YHf4N4 [I4/m] | DFT (r2SCAN) | K_0 215 GPa
lanthanum pentaphosphide (LaP5) [P21/m] | DFT (r2SCAN) | magnetic moment per atom 0.0 Bohr magnetons per atom
Pt7Sn8RuS8 [P1] | DFT (r2SCAN) | max. atomic moment 0.82 μ_B | magnetization 0.00 T | energy of the lowest non-ferromagnetic order relative to the ferromagnetic state -13 meV per magnetic atom
Cd [Fm-3m] | r2SCAN+rVV10 | cell volume per atom 21 Å^3/atom [expt.: Cd (P63/mmc): volume 21.59 Å³/atom (diffraction)]
NaTa3O8 [Ibam] | DD-r2SCANH with spin-orbit coupling | difference between the lowest direct and fundamental band gaps (E_dir − E_g) in DD-r2SCANH 0.18 eV
2H-cadmium iodide [P-3m1] | r2SCAN+rVV10 | average electron effective mass 0.54 m_e
NbZn2Al [P4/mmm] | DFT (r2SCAN) | cell volume per atom 15 Å^3/atom
CaTi2Ir2 [I4/mmm], (104) surface | r2SCAN+rVV10 | E_surf 1.9 J m-2
Sr17Cu18AuP18 [C2] | DFT (r2SCAN) | K_0 70 GPa
strontium zinc tantalate (Sr3ZnTa2O9) [P-3m1] | hybrid DFT (HSE06) | computed smallest direct gap 5.25 eV | volumetric mass density 7.13 g/cc | E_compound − E_competing phases -1 meV atom⁻¹
Sc2NiSi [P21/m] | r2SCAN+rVV10 | shear modulus 57 GPa | E 144 GPa
Sc4In2O9 [P-3c1] | hybrid DFT (HSE06) | computed smallest direct gap 5.43 eV
YBi15Zr16O56 [R-3m] | DFT (r2SCAN) | cell volume per atom 14 Å^3/atom
TaIr [Pmma] | DFT (r2SCAN) | magnetic moment per atom 0.0 Bohr magnetons per atom
TiAl2 [P63/mmc] | DFT (r2SCAN) | shear modulus 93 GPa | E 223 GPa
lead-tin yellow type I (Pb2SnO4) [Pbam] | hybrid DFT (HSE06) | computed smallest direct gap 3.29 eV